Calculated properties

Compound & Symmetry & Case & Functional & Remark & Calculated direct band gap [eV] & lab value \\
\hline
Sc2AlN3 & I-4m2 & - & DFT-PBEsol & - & 2.333 & - \\
rock-salt BaS & No. 225 & pressurized to 3 GPa & DFT-r2SCAN & - & 2.562 & BaS (NaCl structure, Fm-3m) at ambient pressure: smallest direct gap = 3.94 eV (2 K, at X) \\
monoclinic Y$_2$Sc$_2$GaN$_5$ (yttrium scandium gallium nitride) & No. 12 & constrained to the Y$_2$Sc$_2$InN$_5$ lattice & DFT-PBEsol & - & 1.238 & - \\
trigonal YIn$_2$N$_3$ (yttrium indium nitride) & No. 164 & - & DFT-HSE06 & - & 1.755 & - \\
monoclinic GeSi$_2$O$_6$ & No. 5 & +1.2% strain applied along the [001] axis & HSE06@PBE & - & 6.851 & - \\
Zr3TiO8 & I-42m & - & DFT-PBE & - & 3.545 & - \\
monoclinic Li$_2$Nb$_4$O$_{11}$ (lithium niobium oxide) & No. 12 & - & PBE0 & - & 4.976 & - \\
trigonal Ga$_5$AlN$_6$ (gallium aluminum nitride) & No. 156 & - & DFT-PBEsol & - & 2.139 & - \\
trigonal InAl$_2$As$_3$ (indium aluminum arsenide) & No. 156 & - & DFT-HSE06 & - & 1.597 & - \\
monoclinic Sn$_2$GeSi$_3$N$_8$ & No. 6 & +1.5% (001) biaxial strain & revPBE+D3(BJ) & - & 2.226 & - \\
tetragonal Ba$_3$ZrHf$_2$O$_9$ (barium zirconium hafnium oxide) & No. 123 & - & HSE06@PBE & - & 5.419 & - \\
PbZrO2Se & P4/mmm & at 2.5 GPa & HSE06@PBE & - & 1.410 & - \\
tetragonal ordered In$_{0.125}$Al$_{0.875}$N & No. 123 & +1% (001) biaxial strain & HSE06@PBE & - & 4.724 & - \\
zinc-blende Si$_{0.5}$Ge$_{0.5}$ & - & - & DFT-PBE & - & 1.327 & - \\
trigonal ordered Ga$_{0.5}$Al$_{0.5}$N & No. 156 & -3.6% (0001) biaxial strain & DFT (LDA) & - & 2.771 & - \\
orthorhombic Sn$_2$ZrTiO$_6$ (tin zirconium titanium oxide) & No. 38 & - & DFT-HSE06 & - & 2.737 & - \\
rhombohedral Sc$_2$InAlO$_6$ (scandium indium aluminum oxide) & No. 146 & - & RPBE & - & 3.241 & - \\
orthorhombic Y$_3$TaO$_7$ (yttrium tantalum oxide) & No. 63 & pressurized to 8 GPa & DFT-PBEsol & - & 3.451 & - \\
w-BN & P63mc & - & vdW-DF-cx & - & 8.326 & BN (hexagonal (layered), P63/mmc): smallest direct gap = 6.42 eV (film, 300 K, photocurrent excitation spectroscopy) \\
YGaAl2N4 & C2/m & +0.5% uniaxial strain along [100] & LAK & doubtful: the cells may differ in a second way, such as a distortion that only some of them made, so their differences needn't come from the stated change & 2.611 & - \\
Sn$_3$Ge$_5$S$_4$Se$_4$ & - & 2D sheet, in-plane strain: +1%, biaxial & LDA+SOC & - & 0.838 & - \\
Sc4In3N7 & C2/m & +1% uniaxial strain along [010] & DFT-PBEsol & - & 1.623 & - \\
KCl (potassium chloride) & - & - & HSE06@PBE & - & 6.476 & band gap = 8.4 eV (rocksalt) \\
InGe$_2$SbS$_5$ & - & 2D sheet & DFT-PBE & - & 0.895 & - \\